Within B3LYP, LiYPtSn [F-43m, #216] is found to have a calculated band gap of 1.5 eV.
Within HISS, PtGaGe [F-43m, #216] (on the lattice of CoGaGe) is found to have a calculated band gap of 0.0 eV.
Within sX-LDA, In2Ga2As3Sb [P3m1] (+1% biaxial strain in the (0001) plane, other dimensions held) is found to have a calculated band gap of 0.0 eV.
Within mTASK, magnesium nitride (Mg3N2) [R-3c, #167] is found to have a calculated band gap of 2.8 eV. In the lab, Mg3N2 (Ia-3) shows a band gap of 2.8 eV.